Simulation summary

crystal, space group, case, theory, average volume per atom [Å³ per atom], expt.
HoTcSi, Pnma, -, DFT (r2SCAN), 17.9, -
BiScGeTe4, P2_1/m, -, DFT (r2SCAN), 33.9, -
Cu2ZnHfTe4, P-42m, -, r2SCAN+D4, 28.2, -
LiTiON, Pmmn, -, r2SCAN+rVV10, 9.0, -
LaIr4B4, P42/nmc, no spin, DFT (r2SCAN), 12.4, LaIr4B4 (P42/n): volume 12.99 Å³/atom (diffraction)
MgCdTe2, R3m, -, DFT (r2SCAN), 34.5, -
LiTlF4, I4_1/a, -, r2SCAN+rVV10, 11.6, -
ThPtGe, F-43m, -, r2SCAN+rVV10, 23.9, -